{"formula": "Ni5 Ru1", "sg": "#59", "xc": "HISS", "magnetic moment [μB per atom]": 1.0}
{"formula": "CsMo3S3", "sg": "P63/m", "case": "Ti substituting for Mo, 1 in 12", "xc": "PBEsol", "lattice constant a [Å]": 9.238, "lattice constant c [Å]": 4.417, "mean distance from the doped site to its 10 nearest neighbours [Å]": 2.649, "change in volume per atom [%]": 0.192}
{"formula": "Al8 W3", "case": "(100) slab, about 13 Å thick ({320} on the underlying tetragonal axes), with Ti for the outermost Al", "xc": "HSE06", "theoretical band gap [eV]": 0.0}
{"formula": "NiAs-type CoS", "sg": "P63/mmc", "case": "(10-10) surface, 14.3 Å film", "xc": "HISS", "remark": "doubtful: it includes the strain energy of another functional's geometry", "surface energy [J/m²]": 0.6}
{"formula": "Cs3 F1 O4 S1", "sg": "#215", "case": "chlorine replacing fluorine, 1 in 4", "xc": "r2SCAN", "lattice constant a [Å]": 6.019, "mean distance from the doped site to its 6 nearest neighbours [Å]": 3.198, "change in volume per atom [%]": 4.205}
{"formula": "Co2 Ni3 Pt1", "sg": "#38", "case": "(010)-oriented surface, 5.1 Å film", "xc": "optPBE-vdW", "remark": "doubtful: it includes the strain energy of another functional's geometry", "surface energy [J/m²]": 2.2}
{"formula": "C3 Ge2 Si4 Sn1", "sg": "#156", "case": "neutral carbon-on-germanium antisite (site 1 of 2), 30-atom cell, from the pure elements", "xc": "PET-OMAD-S (machine-learned potential)", "formation energy [eV]": -0.8}
{"formula": "ordered Hf₀.₅Zr₁.₅CN", "sg": "#25", "case": "titanium replacing zirconium (site 3 of 3), 1 in 12", "xc": "r2SCAN", "density of states within about 0.4 eV of the Fermi level [states/eV per atom]": 0.231}
{"formula": "Ag1 B1 Se2", "case": "germanium replacing boron in a sheet, 1 in 8", "xc": "HISS", "remark": "doubtful", "ionization energy [eV]": 5.8}
{"formula": "Fe2 Pt5 Rh2", "sg": "#69", "case": "(010)-oriented surface, 11.4 Å film", "xc": "r2SCAN", "magnetic moment [μB per atom]": 1.1}
{"formula": "Br2 Nb1 S2", "sg": "#12", "case": "two-dimensional crystal, 1 layer", "xc": "rVV10", "theoretical smallest direct gap [eV]": 1.564}
{"formula": "Co1 Pt1 Zr4", "sg": "#124", "case": "(101)-oriented surface, 6.2 Å film", "xc": "r2SCAN", "mean distance to the nearest neighbour [Å]": 2.603, "distance between the film's outermost nuclei [Å]": 4.669, "shortest distance between two atoms [Å]": 2.520}
{"formula": "Ga2 In1 La1 Pt1", "sg": "#129", "case": "(100)-oriented surface, 8.8 Å film", "xc": "r2SCAN+D3(BJ)", "density of states within about 0.2 eV of the Fermi level [states/eV per atom]": 0.570}
{"formula": "calcium diselenite", "sg": "#15", "case": "(001)-oriented surface, 10.7 Å film", "xc": "r2SCAN", "electron affinity [eV]": 3.0}
{"formula": "Ga3 Pd1 Sr2", "sg": "#187", "case": "(112̄0)-oriented surface, 4.3 Å film", "xc": "r2SCAN-L", "remark": "doubtful", "density of states within about 0.2 eV of the Fermi level [states/eV per atom]": 0.625}
{"formula": "Cu8 Pt2 Rh1", "sg": "#12", "xc": "r2SCAN+SOC", "density of states within about 0.4 eV of the Fermi level [states/eV per atom]": 0.502}
{"formula": "In2Ga3Al2Sb7", "sg": "Imm2", "case": "neutral Ga vacancy (site 3 of 3), 28-atom cell, from the pure elements", "xc": "r2SCAN", "formation energy [eV]": 2.7}
{"formula": "ordered MoS₀.₅Te₀.₂₅Se₁.₂₅", "sg": "#6", "xc": "HSE06", "remark": "doubtful: it includes the strain energy of another functional's geometry", "energy of mixing from Mo2STe3 and Mo2SSe3 in the Pmn21 structure [meV/atom]": 7.412}
{"formula": "strontium pyroantimonate weberite", "xc": "r2SCAN+D4", "theoretical widest gap near the Fermi level [eV]": 2.360, "theoretical gap between filled and empty levels [eV]": 2.360, "experimental value": "band gap = 4.3 eV (orthorhombic, powder, UV-vis diffuse reflectance)"}
{"formula": "MnFeGa", "sg": "I4mm", "xc": "PBEsol", "formation energy [eV per atom]": -0.1}
{"formula": "In2 La2 O8 Rb3 Tl1", "sg": "#12", "xc": "HSE06", "mean distance from Rb to its 6 nearest neighbours [Å]": 2.902, "mean distance from Tl to its 6 nearest neighbours [Å]": 2.968}
{"formula": "Ge4 La1 Rh6", "sg": "#187", "case": "silicon replacing germanium (9-fold site), 8.33% Si", "xc": "r2SCAN", "density of states within about 0.4 eV of the Fermi level [states/eV per atom]": 0.390}
{"formula": "Ag4 Cu1", "sg": "#87", "case": "(110)-oriented surface, 13.4 Å film", "xc": "vdW-DF-C09", "density of states within about 0.2 eV of the Fermi level [states/eV per atom]": 0.279}
{"formula": "Mo1 Pt14 V1", "sg": "#123", "case": "neutral platinum vacancy (site 4 of 5), 32-atom cell", "xc": "PBEsol", "density of states within about 0.4 eV of the Fermi level [states/eV per atom]": 0.998, "net spin moment of the cell [μB]": 0.000, "largest spin moment on one atom [μB]": 0.000}